Calculations on TiPdSi (Pnma) with r2SCAN yield a formation energy per atom of -0.87 eV per atom.
Calculations on Ba₂Sc₂Ge₂O (I4/mmm) with r²SCAN+rVV10 yield a formation energy per atom of -1.58 eV per atom.
Calculations on ThZrPt (F4̄3m) with r2SCAN yield a formation energy per atom of -0.47 eV per atom.
With r2SCAN, we obtain for CrFe₂Pt (P4/mmm) a formation energy per atom of -0.22 eV per atom.
With r²SCAN+rVV10, we obtain for CoHf₂Te₂ (P6₃/mmc) a formation energy per atom of -0.32 eV per atom.
Calculations on CaPdSi3 (I4mm) with PBEsol yield a formation energy per atom of -0.60 eV per atom.
With r2SCAN, we obtain for Mg2Pt (Pnma) a formation energy per atom of -0.71 eV per atom. When Mg2Pt (I4/mcm) is measured, the formation enthalpy is -196 kJ/mol (at 298 K, by solution calorimetry).
With r²SCAN+rVV10, we obtain for Hg₃O₂(NO₃)₂ (R3̄m) a formation energy per atom of -0.42 eV per atom.
With r²SCAN+rVV10, we obtain for RbGaTe₂ (I4/mcm) a formation energy per atom of -0.85 eV per atom.
With r2SCAN, we obtain for CaPaP₂ (R3̄m) a formation energy per atom of -1.45 eV per atom.
With r2SCAN, we obtain for Ni₄H₅ (R3̄m) a formation energy per atom of 0.02 eV per atom.
Calculations on A15 Mo₃Si (Pm3̄n) with r2SCAN yield a formation energy per atom of -0.33 eV per atom. In experiments on it, the formation enthalpy is -116.5 kJ/mol (cubic).
With r²SCAN+rVV10, we obtain for Ag₂Cd₅In₄Se₁₂ (P2₁) a formation energy per atom of -0.61 eV per atom.
With r²SCAN+rVV10, we obtain for elpasolite Cs₂NaScCl₆ a formation energy per atom of -2.48 eV per atom.
Calculations on RbHf₂AsS₃ (Pm) with PBE yield a formation energy per atom of -1.36 eV per atom.
With r2SCAN, we obtain for ThPt₂Si₂ (P4/nmm) a formation energy per atom of -1.19 eV per atom.
With r²SCAN+rVV10, we obtain for Rb4HfBi2S (Pm) a formation energy per atom of -0.66 eV per atom.
Calculations on NaPdSb (Cmcm) with r2SCAN yield a formation energy per atom of -0.55 eV per atom.
Calculations on Sr₂PdTiO₆ (C2/m) with r2SCAN yield a formation energy per atom of -2.54 eV per atom.
Calculations on Hf₂SnO₅ (Amm2) with r2SCAN yield a formation energy per atom of -3.08 eV per atom.
Calculations on HfNb₂C₃ (P3̄m1) with PBEsol yield a formation energy per atom of -0.76 eV per atom.
With r2SCAN, we obtain for In₂Sn₁₇ (C2) a formation energy per atom of 0.07 eV per atom.
With r2SCAN, we obtain for CaPtAl₂ (Cmcm) a formation energy per atom of -0.93 eV per atom.
Calculations on LaRu₄Ir₄Ga₈ (I4/mmm) with r2SCAN yield a formation energy per atom of -0.52 eV per atom.